With r2SCAN+rVV10, we obtain for Rb₇O₂Br₃ in I4/mmm a ρ of 3.56 g/cm³, an energy relative to competing phases of 17 meV atom⁻¹ and a cohesive energy per atom of 2.88 eV/atom.

With r2SCAN, we obtain for Cu₂ZnSiTe₂Se₂ in C2 a magnetization M of 0.00 Bohr magnetons per atom.

Measurements on GeSe (gamma, hexagonal layered, P63mc) find a highest zone-centre phonon of 269 cm⁻¹ (Raman spectroscopy). Calculations on orthorhombic germanium(II) selenide with HSE06+D3 yield a highest Γ-point phonon frequency without LO–TO splitting (HSE06) of 239 cm⁻¹, a strongest IR line intensity normalized to the sum of all IR intensities, calculated with HSE06 of 40 %, an integrated molar absorption coefficient of the strongest IR line at the HSE06 level of 250 km/mol per formula unit, a volume-normalised total infrared band strength at the HSE06 level of 13.61 km/mol per Å³ and a frequency ω of the mode with the highest IR intensity at the HSE06 level of 165 cm⁻¹.

Calculations on Nd₆IrO₁₂ in R3̄ with r2SCAN yield a highest zone-centre vibrational wavenumber excluding the longitudinal-optical (LO) shift of 678 cm⁻¹.

Calculations on ZnInAsSe in R3m with r2SCAN yield a ρ of 5.37 g/cm³, an energy relative to competing phases of 48 meV atom⁻¹ and a cohesive energy per atom of 2.89 eV/atom.

Calculations on BaCu₂O₂ in I4₁/amd with PBE0 yield an optical permittivity ε_opt of 4.66, a lowest optical phonon frequency ω_opt(Γ) of 60 cm⁻¹ and a highest zone-centre vibrational frequency including the LO shift of 640 cm⁻¹.

Calculations on the (311̄) surface of Ca₂Ge₃O₈ in C2/m with r2SCAN yield an E_vac − E_VBM of 6.77 eV.

Calculations on WRh in Pmma with r2SCAN yield a modulus of elasticity in shear of 153 GPa and a Young's modulus of 395 GPa.

Calculations on PbBi₂Te₄ in R3̄m (temperature: 300) with HSE06+D3 yield a BTE-calculated κ_latt in the direction of easiest heat flow at 300 K (DFT-HSE06) of 2.09 W m⁻¹ K⁻¹, a HSE06-BTE average κ_lat at 300 K with no isotope scattering of 1.88 W m⁻¹ K⁻¹, a τ_4ph⁻¹/τ_tot⁻¹ for heat-carrying phonons at T = 300 K (HSE06, Boltzmann equation) of 10.0 %, a phonon mean free path at which the normalized cumulative κL reaches 0.5 (BTE with HSE06, T = 300 K) of 21.5 nm, a κph(300 K) along a from HSE06 Boltzmann transport calculations of 2.09 W m⁻¹ K⁻¹ and a κL along b at 300 K (BTE, HSE06) of 2.09 W m⁻¹ K⁻¹.

With MPB, on r2SCAN with the gap of HSE06, we obtain for PbIn2O5 in Pnma (remark: the shortest wavelength that was tried) a short-wavelength limit of anomalous group-velocity dispersion in a waveguide of 1098 nm.

With linear response in r2SCAN, we obtain for LaAl₄ in I4/mmm a total EPC strength of 0.53.

Calculations on calcium gallium sulfide in R3̄m with ensemble Monte Carlo (on r2SCAN's valleys corrected by HSE06) yield a drop in electron drift velocity from its peak to its value at twice the peak field of 29 %, an electron vd,max of 1.812 10⁷ cm/s, a field strength at which the electron drift velocity rises to 90% of its maximum of 81 kV/cm, a μe along the field (Monte Carlo) of 290 cm²/(V s), a threshold field Eth for peak electron velocity of 110 kV/cm and an average electron energy at 100 kV/cm of 0.240 eV.

With Boltzmann equation in r2SCAN, with Pb's mass set to 87.6, we obtain for rosiaite (lead metaantimonate) (temperature: 300, mass of: Pb, mass: 87.6) a κl,avg (300 K, BTE, r2SCAN, mass of one element modified) of 7.41 W m⁻¹ K⁻¹, a largest principal value of the r2SCAN BTE lattice thermal conductivity tensor at 300 K with the mass of one element artificially altered of 9.27 W m⁻¹ K⁻¹, a κ_lat along the lowest-conductivity axis (T = 300 K, BTE, r²SCAN, mass of one atomic species changed) of 3.69 W m⁻¹ K⁻¹, a ratio of κph along the most conductive direction to that along the least conductive at 300 K with one element assigned a different mass (Boltzmann transport, r²SCAN meta-GGA) of 2.52, a r2SCAN BTE isotope-pure κph at T = 300 K, averaged over directions, with one element assigned a different mass of 7.44 W m⁻¹ K⁻¹ and a mean relative phonon linewidth at 300 K (BTE, r2SCAN, one element's mass changed) of 1.21 %.

Calculations on Li₂Ca₂Si₅O₁₃ in P1̄ with r2SCAN yield an ε_elec from r2SCAN of 2.58.

With r2SCAN, we obtain for the (210) surface of NbAl₂ in Pnma a surface energy σ of 1.82 J m⁻².

With HSE06, we obtain for Bi₂NiO₆ in P4₂/mnm a calculated smallest valence-to-conduction band separation at the same k-point of 0.78 eV and a ρ of 8.49 g/cm³.

With Ziman's formula (on r2SCAN's electron-phonon coupling, with PBEsol's spin-orbit correction), we obtain for scandium monotelluride in P6₃/mmc a r2SCAN phonon-limited temperature coefficient of resistivity α at 300 K with any correction for spin-orbit coupling of 0.357 % per K.

Calculations on Mg₃Fe₈Cd in R3m (double counting: fixed, bands: r2scan, kelvin: 600, wavelength: 5000) with r2SCAN+DMFT at 600 K with a fixed double counting, paramagnetic, from the conductivity under 0.5 eV yield a plasma energy ħω_p from σ1(ω) below 0.5 eV in dynamical mean-field theory of 4.61 eV.

With r2SCAN, we obtain for Fe₁₃Ga₃ in Amm2 a heat of formation of -0.08 eV/atom.

Calculations on Sc4Ga4O11 in P1 with Boltzmann equation in r2SCAN yield a r2SCAN BTE coherent share of κ_lat at 300 K of 32.43 %, a max-to-min anisotropy ratio of the phonon thermal conductivity at 300 K from r²SCAN BTE calculations of 1.23, a smallest principal value of the lattice thermal conductivity tensor at 300 K from the Boltzmann transport equation with r²SCAN of 2.53 W m⁻¹ K⁻¹, a mean phonon Γ/ω at 300 K (r2SCAN BTE) of 4.03 %, a direction-averaged lattice contribution to the thermal conductivity at 300 K from Boltzmann transport theory at the r2SCAN level of 2.84 W m⁻¹ K⁻¹ and a direction-averaged κL (r2SCAN, 300 K, 20 nm grains) of 1.97 W m⁻¹ K⁻¹.

Calculations on rubidium hexafluoroarsenate(V) in R3̄ with r2SCAN+rVV10 yield a magnetization M of 0.00 Bohr magnetons per atom.

Calculations on LN-type zinc tin trioxide with r2SCAN yield a maximum thickness-mode coupling k_t² for longitudinal bulk acoustic waves of 1.6 %, a maximum longitudinal piezoelectric strain coefficient of 3.2 pC/N, a maximum longitudinal piezoelectric stress coefficient of 0.86 C/m2, a maximum effective transverse piezoelectric coefficient e31,f of 0.64 C/m2, a piezoelectric voltage coefficient g33 along the direction of its maximum of 22.9 mV m/N and a maximum energy harvesting figure of merit e31,f²/ε of 2.1 GPa.

With r2SCAN, we obtain for Ni₃AgN in Pm3̄m a ρ of 9.07 g/cm³, an energy relative to competing phases of 9 meV atom⁻¹, a cohesive energy per atom of 4.32 eV/atom and an electronic DOS g(EF) of 0.64 per eV per atom.

Calculations on Mn₄Fe₂Ga₃ in I4/mmm with r2SCAN yield a bulk modulus of 103 GPa.